Si4GeSn3 [Cmm2], +3% biaxial strain in the (001) plane by HSE06 (remark: doubtful) => calculated Eg^dir 0.265 eV
GeSiC3 [R-3m] by HSE06 => calculated Eg^dir 1.719 eV
ZrTaMoSi6 [P2] by PBEsol => electrical resistivity at 300 K 31.6 μΩ cm
IGZO (InGaZnO4) [R3m], pressure: 5 GPa by evGW0@PBEsol => calculated E_gap 3.44 eV [experiment: InGaZnO4 (R-3m) at ambient pressure: band gap 3.27 eV (powder, optical gap)]
Ta2Sn [I4/mmm] by SOGGA => mean atomic volume 18.5 Å3/atom
strontium titanate (SrTiO3) [R3c] by SG4 => calculated Eg^dir 2.031 eV [experiment: SrTiO3 (cubic perovskite): smallest direct gap 3.75 eV (298 K, Gamma-Gamma)]
Cu5Bi [C2/m] by r2SCAN => softest optical mode frequency at q = 0 (negative if unstable) -34.83 1/cm
Li2AgPSeS3 [Cm] by PBEsol => directionally averaged hole effective mass (harmonic mean) 1.061 m0, arithmetic mean of the Voigt and Reuss shear moduli 13.26 GPa, Young's modulus (Voigt–Reuss–Hill average) 35.86 GPa, frequency of the highest optical mode at Γ in the computed cell 520.8 1/cm, ΔE_mix vs. I-42m Li2AgPS4 and I-42m Li2AgPSe4 1.573 meV atom⁻¹, Poisson's ratio from the Hill-averaged bulk and shear moduli 0.352
LiScNiGe [F-43m] by PBEsol => mean atomic volume 13.4 Å3/atom
MAX-phase Zr2InN, +0.75% equibiaxial strain in (0001) by r2SCAN => mean atomic volume 17.6 Å3/atom
magnesium tin nitride (MgSnN2) [R3m] by r2SCAN (remark: doubtful) => κL along the c axis at room temperature 37.90 W/m·K
FeAuF6 [R-3] by r2SCAN+rVV10 => heat of formation -1.83 eV per atom